Eu3WC7 [Cmcm]; PBE+U; atomic volume: 15.4 Å^3/atom
GeSi3O8 [Immm], +6.75% shear strain between [010] and [100]; PBE0@PBE; theoretical band gap: 6.62 eV
RuFe [Pm-3m, No. 221]; GGA-PBEsol; average Fermi velocity: 3.820 10⁵ m/s; DOS spin polarization near EF: -15.54 %; max. atomic spin moment ms: 2.501 μB; relative energy E_rel (reference: P4/nmm structure): 100.7 meV per atom
Sn2Cs2Cl3Br3 [Pmmm, No. 47]; GGA-PBE; CBM effective mass: 0.13 m0
B2Nb2SO7 [Cm], -2% biaxial strain in the (010) plane; PBE0@PBE; theoretical direct band gap: 3.202 eV
W3Ta2CN4 [P-6m2, No. 187], +2% (11-20) biaxial strain; r2SCAN meta-GGA (remark: doubtful); elastic strain energy: 20.12 meV per atom
Co3FeSi4 [R3, No. 146]; DFT-LDA; net magnetization: 0.05 μB per atom
Cs3Cl2Br [Immm], -2.4% uniaxial strain along [100]; GGA-PBEsol (remark: doubtful); mh* (harmonic average over directions): 1.572 m0
ZnMgTe2 [P3m1, No. 156]; CHGNet 0.3.0 (machine-learned potential); atomic volume: 31.9 Å^3/atom
Al3YLa2O9 [Cmmm, No. 65], +2% (001) biaxial strain; GGA-PBE (remark: doubtful); mh* (harmonic average over directions): 0.881 m0
Pb2OSe [P-4m2]; rev-vdW-DF2; atomic volume: 23.9 Å^3/atom
YNbO4 (yttrium niobate) [P2/c, No. 13], initial structure: P2/c; GGA-PBE (remark: doubtful: it includes the strain energy of another functional's geometry); ΔHf: -3.15 eV per atom
Co5Pd3Si2Ge2 [Pmm2], at 3 GPa; GGA-PBE; unit cell dimension a: 3.959 Å; unit cell dimension b: 5.226 Å; unit cell dimension c: 7.212 Å; volumetric mass density: 9.074 g/cm3; mean NN distance: 2.364 Å; shortest Co–neighbor distance in the first coordination shell: 2.206 Å
cesium silver antimony chloride double perovskite; PET-OMat-S (machine-learned potential); atomic volume: 31.8 Å^3/atom [experimental value: volume = 30.32 Å³/atom (213 K, diffraction)]
orthorhombic silicon disulfide, +2.4% (001) biaxial strain; SevenNet-0+D3(BJ) (machine-learned potential); elastic strain energy: 2.096 meV per atom; average of the two in-plane principal stresses (tension taken as positive): 0.536 GPa
BiAl10InBa10 [Pmm2, No. 25]; r2SCAN meta-GGA; atomic volume: 32.9 Å^3/atom
SnZrSr2O6 [I4/m, No. 87]; SevenNet-0 (machine-learned potential); ΔHf: -2.78 eV per atom
ZrAl2MgO6 [P4/mmm, No. 123]; GGA-PBEsol; C33: 381.2 GPa; C44: 97.77 GPa
GeCSi6 [R3, No. 146], -2% (0001) biaxial strain; PET-OMat-S (machine-learned potential); elastic strain energy: 7.097 meV per atom; average of the two in-plane principal stresses (tension taken as positive): -3.394 GPa
ErSmFe17C2 [Cm]; GGA-PBE; ΔHf: -0.05 eV per atom
AgGaMnO4 [Cmcm]; r2SCAN meta-GGA; net magnetization: 0.43 μB per atom
o-zirconium ruthenium phosphide, +0.5% [001] uniaxial strain; PET-MAD-S 1.6 (machine-learned potential); atomic volume: 15.3 Å^3/atom
Ba2HfZrO6 [P4/mmm], +2.25% uniaxial strain along [001]; GGA-PBEsol; unit cell dimension a: 4.154 Å; unit cell dimension c: 8.534 Å; volumetric mass density: 7.220 g/cm3; mean NN distance: 2.257 Å; shortest Hf–neighbor distance in the first coordination shell: 2.077 Å; average Poisson strain: -0.435 %
GeSiO4 [P-421m, No. 113], at the lattice parameters of SnSiO4; GGA-PBE (remark: doubtful); mean electronic dielectric constant ε∞: 4.895; n_avg (long-wavelength limit, mean over directions): 2.212
S [P3121]; PET-OMat-S+D3(BJ) (machine-learned potential); shear modulus (VRH average): 11.01 GPa; E_VRH: 26.59 GPa; C11: 16.80 GPa; C12: 4.74 GPa; C13: 4.38 GPa; C33: 117.9 GPa [experimental value: S (Fddd): Young's modulus = 19.5 GPa; S (amorphous, glassy): shear modulus = 2.1 GPa (273 K)]
Sn3N4 (tin(IV) nitride) [I-43d, No. 220]; PET-OMat-S (machine-learned potential); lowest optical-branch frequency at the BZ center (negative for an imaginary mode): 80.06 cm^-1
AlPS4, sheet; HSE06 hybrid DFT; theoretical direct band gap: 3.328 eV
VTaN2 [P-6m2, No. 187]; PET-OMAD-S (machine-learned potential); lowest optical-branch frequency at the BZ center (negative for an imaginary mode): 213.5 cm^-1
westerveldite (iron arsenide), -1.5% (001) biaxial strain; GGA-PBEsol; net magnetization: 0.00 μB per atom
SnSi2Ge3 [I-4m2, No. 119]; r2SCAN meta-GGA; lowest optical-branch frequency at the BZ center (negative for an imaginary mode): 69.71 cm^-1
Ni4GeSi3 [Pm, No. 6], +2.4% (010) biaxial strain; SevenNet-l3i5 (machine-learned potential); elastic strain energy: 4.095 meV per atom; average of the two in-plane principal stresses (tension taken as positive): 2.090 GPa
VHfS4 [P-3m1, No. 164], -3.6% biaxial strain parallel to (0001), zero out-of-plane strain; rev-vdW-DF2; mean NN distance: 2.432 Å; shortest S–neighbor distance in the first coordination shell: 2.377 Å; maximum distance from S to its first-shell neighbors: 2.487 Å